r2SCAN meta-GGA run on monoclinic InNbO4 (No. 12) (remark: without LO-TO splitting) finished: highest optical phonon frequency at Γ = 895 cm^-1 [experiment: InNbO4 (P2/c): highest zone-centre phonon 817 cm⁻¹ (powder, Raman spectroscopy)]
r2SCAN meta-GGA run on tetragonal Al4CON2 (No. 121) (remark: without LO-TO splitting) finished: highest optical phonon frequency at Γ = 838 cm^-1
r2SCAN+U run on monoclinic Ge2MoO6 (No. 15) (remark: without LO-TO splitting) finished: highest optical phonon frequency at Γ = 985 cm^-1
r2SCAN meta-GGA run on 3R-YCuO2 (remark: without LO-TO splitting) finished: highest optical phonon frequency at Γ = 679 cm^-1
r2SCAN+U run on tetragonal Mn3O4 (No. 141) (remark: without LO-TO splitting) finished: highest optical phonon frequency at Γ = 642 cm^-1 [experiment: highest zone-centre phonon 660 cm⁻¹ (tetragonal spinel, single crystal, 300 K, Raman scattering)]
r2SCAN+U run on Bi6CoO8(SO4)2 (C2) (remark: without LO-TO splitting) finished: highest optical phonon frequency at Γ = 1172 cm^-1
r2SCAN+U run on monoclinic Li4FeSnO6 (No. 5) (remark: has imaginary modes; without LO-TO splitting) finished: highest optical phonon frequency at Γ = 614 cm^-1
r2SCAN meta-GGA run on Na2Cd(SO4)2·4H2O (P21/c) (remark: without LO-TO splitting) finished: highest optical phonon frequency at Γ = 3514 cm^-1
r2SCAN+rVV10 run on monoclinic Cu2MgSiTe3S (No. 8) (remark: without LO-TO splitting) finished: highest optical phonon frequency at Γ = 434 cm^-1
r2SCAN+rVV10 run on trigonal Mn2Ga2Se5 (No. 164) (remark: without LO-TO splitting) finished: highest optical phonon frequency at Γ = 316 cm^-1
r2SCAN meta-GGA run on monoclinic CaAgGe2O6 (No. 15) (remark: without LO-TO splitting) finished: highest optical phonon frequency at Γ = 857 cm^-1
r2SCAN meta-GGA run on Cu6SnWS8 (F-43m) (remark: without LO-TO splitting) finished: highest optical phonon frequency at Γ = 439 cm^-1